Calculated properties

GaIn2La3 (space group #164), (10-10) surface plane, 9.4 Å film by DFT-HSE06 => density of states within about 0.2 eV of the Fermi level 0.302 states/eV per atom
GaSr2SbP (space group #11), (100) surface plane, 7.0 Å film by DFT-r2SCAN => calculated band gap 0.00 eV
Al3Ga3Sb2PAs3 (space group #8), (010) surface plane, 18.4 Å film by HLE16 => electron affinity 4.61 eV
CaPdAlSi2 (space group I-4m2), As substituting for Si, 1 in 18 by DFT-PBEsol => density of states within about 0.4 eV of the Fermi level 0.224 states/eV per atom
TiWC2 (space group #25), point defect Ti_{W}[0], 32-atom cell, from the pure elements by DFT-HSE06 (remark: doubtful: it includes the strain energy of another functional's geometry) => formation energy -0.55 eV
NiSe (space group #176), (0001) surface plane, 3.7 Å film by PBEsol+DMFT => largest lasting moment of a d shell in the paramagnet 0.134 μB, largest instantaneous moment of a d shell 1.070 μB
La3Pd2Ag (space group R-3c), neutral La-on-Ag antisite, 24-atom cell, from the pure elements by rev-vdW-DF2 (remark: doubtful: it includes the strain energy of another functional's geometry) => formation energy 1.21 eV
fcc PuH2, point defect V_{Pu}[0], 24-atom cell by DFT-HSE06 (remark: not the ground state) => density of states within about 0.4 eV of the Fermi level 0.109 states/eV per atom, spin polarisation near the Fermi level -0.29 %, net spin moment of the cell 38.93 μB, largest spin moment on one atom 4.489 μB
Pd7GaAs2 (space group I4/mmm), (100) surface, 7.9 Å film by WC => work function 4.55 eV
diamond cubic Si, point defect Te_{Si}, 1 in 54 by DFT-r2SCAN (remark: doubtful: the moment doesn't fit the electron count, so bands are partly filled on this k-mesh) => calculated widest gap near the Fermi level 0.418 eV, calculated gap between filled and empty levels 0.000 eV [measured: undoped Si (diamond cubic, Fd-3m): band gap = 1.12 eV (300 K, absorptance spectroscopy with Tauc analysis)]
Hg2Cd3SeTe4 (space group #8) by DFT-PBEsol => lattice constant a 7.849 Å, lattice constant b 4.553 Å, lattice constant c 18.69 Å, density 6.666 g/cm³, mean distance to the nearest neighbour 2.758 Å, mean distance from Hg to its 4 nearest neighbours 2.805 Å
Al2WTi3C2 (space group #156) by MACE-MPA-0 (machine-learned potential) => bulk modulus 173 GPa
Sc2YCaSe4 (space group #10), point defect Y_{Ca}[0], 32-atom cell, from the pure elements by DFT-PBEsol => formation energy 0.29 eV
SnAuAg7 (space group #44) by HSE12s => density of states within about 0.4 eV of the Fermi level 0.230 states/eV per atom, energy of mixing from Au8Sn and Ag8Sn in the I4/mmm structure -18.64 meV/atom
TeSe2 (space group C2), sheet, 1 layer by evGW0@r2SCAN => calculated smallest direct gap 3.892 eV
Au8In (space group C2/m), neutral H interstitial, 27-atom cell, In-rich by GAM (remark: doubtful: it includes the strain energy of another functional's geometry) => formation energy 1.68 eV
MgCdSSe (space group Cm) by PET-OMAD-S (machine-learned potential) => formation energy -0.95 eV/atom
CaC12 (space group #191), free-standing 2D crystal, 3 layers by vdW-DF-C09 => work function 3.78 eV
Pd4Zr3Sb4 (space group #121), point defect V_{Sb}[0] (site 1 of 2), 33-atom cell by DFT-r2SCAN => mean outward shift of the defect site's first shell of neighbours -0.041 Å, largest shift of a host atom 0.103 Å
Gd2S3-type Sc2O3 (space group #62) by MACE-MPA-0 (machine-learned potential) => volume 10.7 Å³/atom [measured: Sc2O3 (Ia-3): volume = 11.80 Å³/atom (diffraction)]
CaSnAs2O8 (space group C2/m), neutral As vacancy, 48-atom cell by BLYP => net spin moment of the cell 1.001 μB, largest spin moment on one atom 0.339 μB
GeC2N4 (space group Pn-3m) by MS0 => volume 22.7 Å³/atom
Y4Au4Si3Ge (space group Cm) by PET-OMAD-S (machine-learned potential) => formation energy -0.90 eV/atom
TiAg2MgS4 (space group #82), (100) surface plane, 5.6 Å film by DFT-PBEsol => ionization potential 5.93 eV
Mo4Ti (space group #166), point defect Ta_{Ti}, 1 in 7 by r2SCAN+SOC => density of states within about 0.4 eV of the Fermi level 0.534 states/eV per atom
pyrochlore Ta2Ca2O7, point defect Gd_{Ca}, 1 in 8 by DSH => net spin moment of the cell 6 μB, largest spin moment on one atom 6.970 μB
MnRhCoSi (space group F-43m) by DFT-r2SCAN => density of states within about 0.4 eV of the Fermi level 0.246 states/eV per atom, spin polarisation near the Fermi level 87.15 %, largest spin moment on one atom 3.538 μB
Sn8AuAg (space group #13) by DFT-PBEsol => volume 24.9 Å³/atom
GaPt10Ir2Mn3 (space group #25), close pair by HSEsol (remark: doubtful: it includes the strain energy of another functional's geometry) => interaction energy of the pair (negative for attraction) -0.088 eV
Bi3Ni4Hf4Sb (space group #42) by HSEsol (remark: doubtful: the average over energy may be far from the value at the Fermi level itself, and can even change the other way) => density of states within about 0.4 eV of the Fermi level 0.444 states/eV per atom
IrLi4O4 (space group #87) by MACE-MPA-0 (machine-learned potential) (remark: not the ground state; doubtful: it relaxed to a cell whose proportions differ from the given one's by over 8%) => shear modulus (Hill average) 19.96 GPa, Young's modulus (Hill average) 53.12 GPa, elastic constant C11 60.86 GPa, elastic constant C12 39.81 GPa, elastic constant C13 63.88 GPa, elastic constant C33 100.8 GPa
Pd6Ca2As3 (space group #189) by DFT-PBEsol => density of states within about 0.4 eV of the Fermi level 0.362 states/eV per atom, shear modulus (Hill average) 35.99 GPa, Young's modulus (Hill average) 97.54 GPa, elastic constant C11 159.8 GPa, elastic constant C12 98.11 GPa, elastic constant C13 79.85 GPa